First-principles data

InSbSeTe$_2$ (space group R3m) / DFT (LDA) / ΔH$_f$ -0.27 eV atom⁻¹
Ta$_2$CSi (space group R$\bar{3}$m) / DFT-PBEsol / ΔH$_f$ -0.44 eV atom⁻¹
Ta$_2$Nb$_3$C$_5$ (space group C2/m) / DFT (LDA) (remark: doubtful: it includes the strain energy of another functional's geometry) / ΔH$_f$ -0.69 eV atom⁻¹
LuAlSe$_3$ (space group C2/m) / DFT-PBE / ΔH$_f$ -1.23 eV atom⁻¹
IrPtNiAl$_3$ (space group P4mm) / PET-OMat-S (machine-learned potential) / ΔH$_f$ -0.84 eV atom⁻¹
ZrHfO4 (space group P21/m) / DFT-PBEsol / ΔH$_f$ -3.58 eV atom⁻¹
Hf$_3$Ge$_3$N$_8$ (space group R3) / DFT-PBEsol / ΔH$_f$ -0.79 eV atom⁻¹
LaTaO$_4$ (space group P$\bar{4}$m2) / DFT-PBE (remark: doubtful: it includes the strain energy of another functional's geometry) / ΔH$_f$ -2.87 eV atom⁻¹
CoPd$_3$Ge$_2$Si$_2$ (space group P4mm) / PET-OMat-S (machine-learned potential) / ΔH$_f$ -0.35 eV atom⁻¹
PtNi$_3$Ge$_4$ (space group Cmmm) / LAK (remark: doubtful: it includes the strain energy of another functional's geometry) / ΔH$_f$ 0.14 eV atom⁻¹
Ag$_3$In$_3$AuSb (space group Pmm2) / DFT-PBEsol / ΔH$_f$ -0.01 eV atom⁻¹
Cd4ZnSe5 (space group Imm2) / PBE+D3 / ΔH$_f$ -0.66 eV atom⁻¹
Fe2 Ga10 Hf1 Sr1 (space group No. 47) / DFT-PBE / ΔH$_f$ -0.22 eV atom⁻¹
SiC (space group P$\bar{6}$m2) / DFT (r2SCAN) (remark: doubtful: it includes the strain energy of another functional's geometry) / ΔH$_f$ 1.12 eV atom⁻¹ [experiment: SiC (phase not stated): formation enthalpy = -65.3 kJ/mol, or -0.338 eV/atom (298 K)]
Rb$_2$Co$_2$Nb$_4$O$_{13}$ (space group C2/m) / PBE+U / ΔH$_f$ -2.63 eV atom⁻¹
MoCoSi (space group P$\bar{6}$2m) / DFT (LDA) (remark: doubtful: it includes the strain energy of another functional's geometry) / ΔH$_f$ -0.48 eV atom⁻¹
ZrTe$_2$ (space group P6$_3$/mmc) / DFT (LDA) / ΔH$_f$ -0.82 eV atom⁻¹ [experiment: ZrTe2 (P-3m1): formation enthalpy = -294.1 kJ/mol (powder, 298.15 K, fluorine combustion calorimetry)]
MgPbO$_2$ (space group P4mm) / revTPSS (remark: doubtful: it includes the strain energy of another functional's geometry) / ΔH$_f$ -1.72 eV atom⁻¹
HfTaTi$_2$Si$_4$ (space group Pmmm) / DFT-PBE / ΔH$_f$ -0.42 eV atom⁻¹
LaYGeI$_2$, 2D form / DFT-PBE / ΔH$_f$ -1.35 eV atom⁻¹
MoHfP$_2$ (space group P$\bar{3}$m1) / MACE-MPA-0 (machine-learned potential) / ΔH$_f$ -0.83 eV atom⁻¹
TaZrN$_2$ (space group P$\bar{6}$) / DFT-PBE / ΔH$_f$ -1.31 eV atom⁻¹
LaYSc2O6 (space group R32) / DFT-PBEsol / ΔH$_f$ -3.59 eV atom⁻¹
Hf$_3$TiVN$_5$ (space group Imm2) / DFT-PBE (remark: doubtful) / ΔH$_f$ -1.57 eV atom⁻¹